| compound | space group | case | functional | remark | result | measured |
|---|---|---|---|---|---|---|
| SiGe7 | P-43m | - | GGA-PBE | doubtful | elastic Debye temperature 349.4 K | - |
| iron boride (Fe2B) | I4/mcm, tetragonal | Mn dopant on a Fe site, 25% Mn doping | GGA-PBEsol | - | density of states within about 0.4 eV of the Fermi level 0.969 states/eV per atom; spin polarisation near the Fermi level 9.90 %; largest spin moment on one atom 1.591 μB | - |
| (11-20) SiGe surface | P3m1, trigonal | slab thickness 4.0 Å, H-passivated | GGA-PBE | - | ionization energy 5.04 eV | - |
| Ca2Y2CAs2 | P-6m2 | - | MS2 | - | density of states within about 0.4 eV of the Fermi level 0.113 states/eV per atom | - |
| iron vanadium selenide (Fe2VSe4) | C2/m, monoclinic | - | rev-vdW-DF2 | - | density of states within about 0.2 eV of the Fermi level 0.755 states/eV per atom; spin polarisation near the Fermi level -11.55 %; largest spin moment on one atom 2.305 μB | - |
| ThSiO4 | I41/amd | (110) surface, 10.1 Å film | DFT-LDA | - | ionization energy 7.31 eV | - |
| marcasite-type FeSe2 | Pnnm, orthorhombic | neutral Fe vacancy defect, 24-atom host supercell, Fe-rich regime | optB86b-vdW | doubtful: it includes the strain energy of another functional's geometry | formation energy 1.94 eV | - |
| strontium phosphide (Sr3P4) | Fdd2, orthorhombic | (010) face, 4.3 Å thick film | GGA-PBEsol | - | surface energy 0.61 J/m² | - |
| SiO2 | - | (100) thin film, approx. thickness 8 Å, S instead of the outermost O | PBEsol+D3(BJ) | - | ionization energy 4.36 eV | - |
| MnSe | R-3m | neutral Mn vacancy, 28-atom cell, Mn-rich | GGA-PBEsol | - | formation energy 0.29 eV | - |
| Al-Ru compound AlRu | - | (110) thin film, approx. thickness 8 Å, Ti instead of the outermost Al | DFT-LDA | - | mean distance to the nearest neighbour 2.549 Å; height between the outermost atoms 6.266 Å; distance from a replaced site to the nearest atom of the rest of the film 2.544 Å | - |
| (110) chalcopyrite CuGaSe2 surface | - | 7.9 Å thick film | GGA-PBEsol | - | computed band gap 1.11 eV | bulk CuGaSe2 (I-42d): band gap = 1.7 eV (experimental value quoted from Samanta) |
| K4Na4SiGe3As8 | C2, monoclinic | - | PET-OMAD-S (machine-learned potential) | - | volume 27.6 Å³ per atom | - |
| In4TeSeS2 | Pm, monoclinic | two-dimensional structure, 2-layer slab | r2SCAN+D4 | - | electron effective mass 0.21 electron masses | - |
| lanthanum lutetium yttrium oxide (LaLuY2O6) | P3m1, trigonal | - | SevenNet-0 (machine-learned potential) | - | bulk modulus 132 GPa | - |
| hafnium zirconium tin sulfide (HfZrSn2S8) | Pm, monoclinic | - | SevenNet-0+D3(BJ) (machine-learned potential) | - | lowest optical phonon at the zone centre (negative if imaginary) 46.93 cm⁻¹ | - |
| hafnium zirconium nitride (HfZrN2) | C2/m, monoclinic | (010) face, 8.1 Å thick film | r²SCAN | - | computed band gap 0.00 eV | - |
| orthorhombic SnSe | Pnma, orthorhombic | two-dimensional structure, layer number N = 1 | DFT-LDA | doubtful | hole mass (harmonic mean over directions) 0.123 m_e | - |
| BN | Fmm2 | sheet, 3 layers | DFT-LDA | - | computed smallest direct gap 4.027 eV | BN (hexagonal (layered), P63/mmc): smallest direct gap = 6.42 eV (film, 300 K, photocurrent excitation spectroscopy) |
| gallium phosphide (GaP) | - | - | r²SCAN | - | computed band gap 1.90 eV | band gap = 2.26 eV (zinc blende, indirect) |
| (100) Ga2AlSbAs2 surface | I-4m2, tetragonal | 4.1 Å thick film | r²SCAN | - | mean distance to the nearest neighbour 2.431 Å; distance between the film's outermost nuclei 3.557 Å; shortest distance between two atoms 2.379 Å | - |
| Bi6Sb2SeS11 | - | two-dimensional structure | PBEsol+D3(BJ) | doubtful: the k-points may have missed a band edge, or a crossing of bands | ionization energy 6.40 eV | - |
| LiO4I | I41/a, tetragonal | two-dimensional structure, 2-layer slab | PBE+D3(BJ) | - | electron affinity 6.41 eV | - |
| BaNb2O6 | P-31m | - | r²SCAN | - | elastic Debye temperature 357.6 K | - |
| yttrium ruthenium silicide (YRu2Si2) | I4/mmm, tetragonal | - | rSCAN | - | density of states within about 0.4 eV of the Fermi level 0.454 states/eV per atom | - |
| Hf3ZrS4Se4 | P3m1, trigonal | - | PET-OMat-S (machine-learned potential) | doubtful: it includes the strain energy of another functional's geometry | formation energy -1.44 eV per atom | - |
| tungsten molybdenum silicide (W2MoSi6) | - | (100) thin film, approximately 12 Å in thickness, {112}-oriented in the parent tetragonal frame, arsenic in place of the outermost silicon | GGA-PBE | - | work function 4.47 eV | - |
| Pb4HfZrSn2O12 | Amm2, orthorhombic | - | AM05 | doubtful: it includes the strain energy of another functional's geometry | energy of mixing from Pb2ZrSnO6 and Pb2HfSnO6 in the Pmm2 structure 0.161 meV/atom | - |
| Ir-Pd compound IrPd | R-3m, rhombohedral | (10-11) face, 9.5 Å thick film | GGA-PBE | - | density of states within about 0.2 eV of the Fermi level 1.404 states/eV per atom | - |
| hafnium titanium nitride (HfTiN2) | C2, monoclinic | neutral Hf vacancy defect (site 3 of 3), 36-site supercell | GGA-PBE | - | density of states within about 0.4 eV of the Fermi level 0.337 states/eV per atom | - |
| Ir-Cu compound IrCu | P-6m2, hexagonal | neutral Cu vacancy defect, 36-atom host supercell, Cu-rich regime | GGA-PBEsol | - | formation energy 1.29 eV | - |
| (100) NbPSe surface | Immm, orthorhombic | 5.1 Å thick film | GGA-PBE | doubtful: it includes the strain energy of another functional's geometry | surface energy 1.18 J/m² | - |